Compound & Space group & Case & experiment & Method & Remark & Volume [Å³/atom] \\
\hline
GaPSSe3 & #1 & - & - & hybrid DFT (HSE06) & - & 26.2 \\
AgAl4 & #166 & - & - & DFT (r2SCAN) & - & 16.2 \\
Ca4AuCu & #97 & (001) in-plane biaxial strain of -2% & - & DFT-PBEsol & - & 27.2 \\
MgPdGa & #187 & - & - & BEEF-vdW & - & 17.2 \\
ordered Hf1.5Ti0.5CN & #99 & - & - & SCAN & - & 11.4 \\
ordered Sc0.25Al0.75N & #38 & at 2 GPa & - & MACE-MPA-0 (machine-learned potential) & - & 11.5 \\
WTlOBr4 & #12 & - & - & rVV10 & - & 26.5 \\
NbRuNiAl & #216 & - & - & rMS-RPBEl & - & 14.1 \\
Y2PtNi & P4/mmm & - & - & hybrid DFT (HSE06) & - & 20.3 \\
21R-silicon carbide & - & [1-100] axis strained uniaxially by +3.6% & unstrained SiC (P3m1): volume = 10.34 Å³/atom (diffraction) & DFT (r2SCAN) & - & 10.6 \\
ordered Mg0.5Cd0.5Te & #115 & - & - & vdW-DF-cx & - & 34.1 \\
chromium gallium carbide (Cr2GaC) & #12 & - & - & DFT (r2SCAN) & - & 11.8 \\
Yb6LuScO2 & Fm-3m & - & - & hybrid DFT (HSE06) & - & 25.9 \\
VIrRh2 & #123 & - & - & hybrid DFT (HSE06) & - & 13.3 \\
TiVGe2Si2 & #5 & - & - & MACE-MPA-0 (machine-learned potential) & - & 14.3 \\
Ni2CuSn & #139 & (001) in-plane biaxial strain of -2% & unstrained Ni2CuSn (Fm-3m): volume = 13.05 Å³/atom (diffraction) & PET-MAD-S 1.6 (machine-learned potential) & - & 12.7 \\
ordered Cd0.8Zn0.2Se0.4Te0.6 & #44 & - & - & DFT (r2SCAN) & - & 31.2 \\
Sn2PbSi & #156 & - & - & hybrid DFT (HSE06) & - & 32.3 \\
Sn3PbSi2 & Imm2 & +1.2% biaxial strain in the (100) plane & - & BEEF-vdW & - & 32.9 \\
BiTeI & C2/m & - & - & r2SCAN+D3(BJ) & - & 37.5 \\
FeB-type hafnium monosilicide & - & at 7.5 GPa & HfSi (Pnma) at ambient pressure: volume = 16.97 Å³/atom (diffraction) & r2SCAN+SOC & - & 16.2 \\
Mg2PN3 & #36 & [001] axis strained uniaxially by +0.5% & unstrained Mg2PN3 (Cmc21): volume = 10.87 Å³/atom (diffraction) & DFT (r2SCAN) & - & 10.8 \\
Nb2TaMo & C2/m & - & - & SG4 & - & 16.9 \\
Sc2GaN3 & #71 & (001) in-plane biaxial strain of +2.4% & - & CHGNet 0.3.0 (machine-learned potential) & - & 11.2 \\
ordered Ta0.75Nb0.25Pd2 & #12 & - & - & PET-OMat-S (machine-learned potential) & - & 15.9 \\
ordered Sn0.5Ge0.5S0.5Se0.5 & #59 & at 1.5 GPa & - & PET-MAD-S 1.6 (machine-learned potential) & doubtful: it relaxed to a cell whose proportions differ from the given one's by over 8% & 24.0 \\
TaAs & I41md & at 4 GPa & - & DFT (LDA) & - & 16.3 \\
hexagonal chromium disilicide & - & [11-20] axis strained uniaxially by +1.5% & unstrained CrSi2 (P6422): volume = 12.02 Å³/atom (diffraction) & MACE-MPA-0 (machine-learned potential) & - & 12.0 \\
Ba2SrNP & #123 & - & - & DFT (LDA) & - & 27.7 \\
AuSbAs & #156 & - & - & rMS-RPBEl & - & 21.7 \\
La4NiPt3Bi4 & #215 & - & - & HISS+SOC & - & 26.7 \\
diantimony trioxide (Sb2O3) & #159 & - & Sb2O3 (Fd-3m): volume = 17.10 Å³/atom (diffraction) & DFT (r2SCAN) & - & 16.1 \\